First-principles data

Compound; Symmetry; System; Method; Remark; Result; experiment
Tl2ZnSiTe4; I-42m; -; r2SCAN+rVV10; -; net magnetic moment 0.00 μB/atom; -
HfCuAl; Amm2; -; DFT (r2SCAN); -; formation energy -0.39 eV/atom; -
BaBeSiO4; P63; spin polarisation off; DFT (r2SCAN); -; "density 4.35 g/cm³; cohesive energy 6.29 eV/atom"; -
Ba4Ti3O10; Fmm2; Cu_i; r2SCAN, against HSE06's band edges; -; defect's deepest level, from the nearer band edge 1.72 eV; -
MgHg2CdTe4; I-42m; -; r2SCAN+rVV10; -; "density 6.33 g/cm³; energy above competing phases 10 meV/atom; cohesive energy 2.27 eV/atom"; -
NbSn2; Fddd; -; DFT (r2SCAN); -; computed band gap 0.00 eV; band gap = 0 eV (a metal, no gap)
CaBi2Se4; R-3m; (0001) slab; DFT (r2SCAN); on (0001), next to Bi and Se; "barrier to splitting gaseous H2 in r2SCAN 1.847 eV; energy of H2's fragments side by side in r2SCAN 1.67 eV; transition-state energy for splitting H2 in r2SCAN 1.85 eV"; -
NbMoB; Cmcm; (130) slab; DFT (r2SCAN); -; work function 4.01 eV; -
AgZn2InTe4; I-4; temperature: 300, carriers: electrons, doping: 19; DFT (r2SCAN); -; "ratio of the best axis's peak power factor with electrons at 300 K by AMSET to the worst axis's at that doping 1.1; peak figure of merit with electrons at 300 K for an assumed lattice 0.18; electrons' deformation potential 5.4 eV; electronic permittivity, as AMSET was given it 8.8; static permittivity, as AMSET was given it 11.5; polar phonon's effective energy 22 meV"; -
La3TaReO10; Cm; -; DFT (r2SCAN); -; volume 14.0 Å³/atom; -
ZnTa2O6; Pbcn; interstitial Zn; the study of a defect (r2SCAN, against HSE06's band edges, with one trapped carrier's self-interaction removed); -; "defect's formation energy in mid-gap, under the growth that favours it -0.91 eV; interstitial's formation energy in mid-gap, from its element -0.91 eV"; -
ScPd5; P6/mmm; -; DFT (r2SCAN); -; volume 17.1 Å³/atom; -